Computed values

As16S17 [No. 1] was studied in hybrid DFT (HSE06), where its calculated direct gap E_g^dir equals 2.53 eV.
Within hybrid DFT (HSE06), TmCuMo2O8 [No. 13] (remark: 4f levels left out) is found to have a calculated direct gap E_g^dir of 2.17 eV and a calculated SOC-corrected band gap of 1.92 eV.
RuSi2 [Cmce] was studied in hybrid DFT (HSE06), where its calculated direct gap E_g^dir equals 1.14 eV and its calculated SOC-corrected band gap equals 1.13 eV.
Within hybrid DFT (HSE06), AgCd2AlS4 [No. 121] is found to have a calculated direct gap E_g^dir of 2.54 eV.
Ba8Bi4O17 [No. 8] was studied in hybrid DFT (HSE06), where its calculated direct gap E_g^dir equals 2.17 eV, its calculated SOC-corrected band gap equals 2.13 eV, its volumetric mass density equals 7.01 g/cm³ and its energy above the lowest-energy combination of other phases equals 9 meV/atom.
Within hybrid DFT (HSE06), PbTi3O7 [No. 11] is found to have a calculated direct gap E_g^dir of 3.79 eV, a calculated SOC-corrected band gap of 3.42 eV, a volumetric mass density of 5.77 g/cm³ and an energy above the lowest-energy combination of other phases of -3 meV/atom. Experimentally, it has a density of 5790 kg/m³ (monoclinic).
BiAsSe3 [No. 160] was studied in hybrid DFT (HSE06), where its calculated direct gap E_g^dir equals 0.57 eV.
realgar (As4S4) [No. 14] was studied in hybrid DFT (HSE06), where its calculated direct gap E_g^dir equals 2.48 eV and its calculated SOC-corrected band gap equals 2.25 eV. Experiment gives it a band gap of 2.4 eV (single crystal, photoconductivity threshold).
Within hybrid DFT (HSE06), alpha-GaPO4 is found to have a calculated direct gap E_g^dir of 6.83 eV. When GaPO4 (P3121) is measured, the band gap is 7.1 eV.
Cs2Sn2O3 [No. 62] was studied in hybrid DFT (HSE06), where its calculated direct gap E_g^dir equals 3.45 eV.
Within hybrid DFT (HSE06), ZrSnSe4 [No. 164] is found to have a calculated direct gap E_g^dir of 1.66 eV and a calculated SOC-corrected band gap of 0.82 eV.
Within hybrid DFT (HSE06), MgScAlO4 [No. 11] is found to have a calculated direct gap E_g^dir of 6.10 eV.
Within hybrid DFT (HSE06), MgHgSe2 [P-4m2] is found to have a calculated direct gap E_g^dir of 1.51 eV.
Within hybrid DFT (HSE06), NaCuSe2 [No. 14] is found to have a calculated direct gap E_g^dir of 1.61 eV and a calculated SOC-corrected band gap of 1.17 eV.
luzonite Ga3AlAs4 [P-43m] was studied in hybrid DFT (HSE06), where its calculated direct gap E_g^dir equals 1.66 eV and its calculated SOC-corrected band gap equals 1.55 eV. In the lab, Ga0.75Al0.25As (alloy, F-43m) shows a band gap of 1.81 eV (film, 300 K, direct, reflectivity).
Within hybrid DFT (HSE06), chalcopyrite MgSnAs2 is found to have a calculated direct gap E_g^dir of 1.25 eV, a calculated SOC-corrected band gap of 1.16 eV, a volumetric mass density of 4.40 g/cm³ and an energy above the lowest-energy combination of other phases of -38 meV/atom.
Na2Al2O(BO3)2 [No. 163] was studied in hybrid DFT (HSE06), where its calculated direct gap E_g^dir equals 6.14 eV.
Within DFT (r2SCAN), Sr3Si2O7 [No. 139] (non-spin-polarized) is found to have a calculated direct gap E_g^dir of 5.25 eV.
Ba6ZrNb4O18 [No. 166] was studied in hybrid DFT (HSE06), where its calculated direct gap E_g^dir equals 4.47 eV, its calculated SOC-corrected band gap equals 4.45 eV, its volumetric mass density equals 6.28 g/cm³ and its energy above the lowest-energy combination of other phases equals -4 meV/atom.
Rb2Pb2Ge2O7 [No. 164] was studied in r2SCAN+rVV10, where its calculated direct gap E_g^dir equals 3.74 eV.
Within hybrid DFT (HSE06), Tl3HoSe3 [P21/m] (remark: 4f levels left out) is found to have a calculated direct gap E_g^dir of 2.04 eV and a calculated SOC-corrected band gap of 1.12 eV.
Ba5OS4 [I4] was studied in DFT (r2SCAN), where its calculated direct gap E_g^dir equals 2.72 eV.
Sm3Au3Bi4 [No. 220] was studied in HSE06+D3 (remark: 4f levels left out), where its calculated direct gap E_g^dir equals 0.95 eV.
Within hybrid DFT (HSE06), BaLaH5 [I41md] is found to have a calculated direct gap E_g^dir of 2.53 eV and a calculated SOC-corrected band gap of 2.53 eV.